Computed values

With DFT-PBEsol, we obtain for Bi$_{4}$AuIn$_{3}$ (#121) (remark: without LO-TO splitting) an ω$_{max}$(Γ) of 141 1/cm.

With MACE-MPA-0 (machine-learned potential), we obtain for α-Ti (P63/mmc) (+0.5% uniaxial strain along [11-20]) (remark: without LO-TO splitting) an ω$_{max}$(Γ) of 115 1/cm.

Calculations on Pd$_{2}$HfMg (#225) (+3% biaxial strain in the (111) plane, other dimensions held) with DFT-r2SCAN (remark: without LO-TO splitting) yield an ω$_{max}$(Γ) of 251 1/cm.

With DFT-PBEsol, we obtain for rocksalt NaCl (#225) (+0.8% biaxial strain in the (110) plane) (remark: without LO-TO splitting) an ω$_{max}$(Γ) of 167 1/cm. Measurements on NaCl (Fm-3m) find a highest zone-centre phonon of 164 cm⁻¹ (film, far-infrared transmission).